crystal & symmetry & system & method & remark & result & observed \\
\hline
rhombohedral Ni2Mn3O8 & R-3m, #166 & - & r2SCAN meta-GGA & - & formation energy -1.74 eV per atom & - \\
trigonal CsAgCl2 & P3_121, #152 & - & HSE06 hybrid DFT & - & computed least direct gap 3.88 eV & - \\
cubic TlPaS3 & Pm-3m, #221 & gap: HSE06, wavelength: 589, thickness: 500 & an independent-particle absorption spectrum (r2SCAN+rVV10, shifted to HSE06's gap) & - & computed height of the onset of absorption above the band gap 0.00 eV; spread of the onset of absorption between polarisations 0.00 eV; absorption coefficient at 589 nm 0.00 per μm; limiting solar efficiency of a film 500 nm thick 18.8 % & - \\
hexagonal AgBiTe2 & P6_3mc, #186 & - & r2SCAN+rVV10 & - & formation energy -0.18 eV per atom & - \\
rhombohedral GeAsTe & R3m, #160 & - & r2SCAN+D4 & - & volume 25.9 Å³ per atom & - \\
hexagonal K3PtAuC4 & P6_3mc, #186 & - & r2SCAN meta-GGA & - & density 3.89 g/cm³; energy above competing phases 169 meV/atom; cohesive energy 4.69 eV/atom & - \\
tetragonal BaTiO3 & P4mm & - & HSE06 hybrid DFT & - & computed least direct gap 3.69 eV & smallest direct gap 3.13 eV (tetragonal, single crystal, 298 K, from k^2 extrapolation, optical absorption edge) \\
α-LiBO2 & - & - & HSE06 hybrid DFT & - & volume 9.5 Å³ per atom & volume 9.26 Å³/atom (diffraction) \\
KMnO2 & C2/m & - & r2SCAN+U+rVV10 & - & density 3.99 g/cm³ & - \\
rhombohedral U5C2PS2 & R-3m, #166 & - & r2SCAN meta-GGA & the magnetic order is undecided & magnetic moment 1.13 μB per atom & - \\
triclinic Li8Sb2O8(O2) & P-1, #2 & - & HSE06 hybrid DFT & - & computed least direct gap 4.40 eV & - \\
monoclinic NaLa2RuO6 & P2_1/c, #14 & - & r2SCAN meta-GGA & - & largest atomic moment 1.58 μB; magnetisation 0.00 T; lead of parallel spins over the best other order -9 meV per magnetic atom & ordered moment 1.87 μB (monoclinic double perovskite, for Ru, 4 K, neutron powder diffraction) \\
monoclinic K2PbCl6 & P2_1/c, #14 & - & a fit to the RPA's screening (on r2SCAN's bands) & - & inverse range of the screening 1.23 Å⁻¹ & - \\
monoclinic OsAsTe & P2_1/c, #14 & - & DD-r2SCANH with spin-orbit coupling & - & computed band gap 1.64 eV & - \\
cubic Na3As & Fm-3m, #225 & - & r2SCAN meta-GGA & - & electronic permittivity by r2SCAN 7.63 & - \\
cubic SrRuO3 & Pm-3m & - & r2SCAN meta-GGA & - & density 6.43 g/cm³; energy above competing phases 26 meV/atom; cohesive energy 5.35 eV/atom; states at Fermi level 0.23 per eV per atom & SrRuO3 (orthorhombic perovskite, Pnma): density 6518 kg/m³ \\
HfFe2Ge2 & I4/mmm & - & r2SCAN meta-GGA & - & computed band gap 0.00 eV & - \\
rhombohedral LiSc2Al3 & R-3m, #166 & - & GGA-PBE & - & density 2.71 g/cm³; cohesive energy 3.73 eV/atom; states at Fermi level 0.73 per eV per atom & - \\
monoclinic AgMn3O6 & C2/m, #12 & - & r2SCAN+U & - & formation energy -1.65 eV per atom & - \\
monoclinic Na3Bi3O8 & C2/m, #12 & - & r2SCAN meta-GGA & - & magnetic moment 0.00 μB per atom & - \\
Ba2NiPoO6 & C2/m & - & r2SCAN+U & - & computed band gap 1.24 eV & - \\
tetragonal KBaBi & P4/nmm, #129 & - & r2SCAN meta-GGA & - & volume 51.8 Å³ per atom & - \\
cubic Ac2AgCd & Fm-3m, #225 & - & r2SCAN meta-GGA & - & density 8.63 g/cm³; energy above competing phases 14 meV/atom; cohesive energy 3.04 eV/atom; states at Fermi level 0.70 per eV per atom & - \\
trigonal Mg2ZnN2 & P-3m1, #164 & - & r2SCANh & - & formation energy -0.41 eV per atom & - \\